Formula & Symmetry & Theory & Result & experiment \\
\hline
orthorhombic ReO2 & - & r2SCAN shifted to the HSE06 gap & refractive index at long wavelengths 4.08; electronic permittivity 16.7; refractive index at 589 nm 2.61; birefringence at long wavelengths 0.780; birefringence at 589 nm 1.087; onset of direct absorption at 1 per μm 1.50 eV & - \\
Li3Ca2TaS6 (lithium calcium tantalum sulfide) & C2/m & r2SCAN shifted to the HSE06 gap & refractive index at long wavelengths 2.46; electronic permittivity 6.07; refractive index at 589 nm 2.74; birefringence at long wavelengths 0.039; birefringence at 589 nm 0.045; onset of direct absorption at 1 per μm 2.60 eV & - \\
3R-WSe2 & R3m & r2SCAN shifted to the HSE06 gap with spin–orbit coupling & refractive index at long wavelengths 3.45; electronic permittivity 11.9; refractive index at 589 nm 4.09; birefringence at long wavelengths 0.691; birefringence at 589 nm 1.214; onset of direct absorption at 1 per μm 1.73 eV & WSe2 (P63/mmc): refractive index = 4.5 (at 589 nm, only one index listed); WSe2 (layered, uniaxial, P63/mmc): size of the birefringence = 1.34 (at 1550 nm, optically negative, spectroscopic ellipsometry) \\
C11H7Cl2NS & P21 & r2SCAN+rVV10 shifted to the HSE06 gap & refractive index at long wavelengths 1.88; electronic permittivity 3.54; refractive index at 589 nm 1.94; birefringence at long wavelengths 0.312; birefringence at 589 nm 0.346; Abbe number 20 & - \\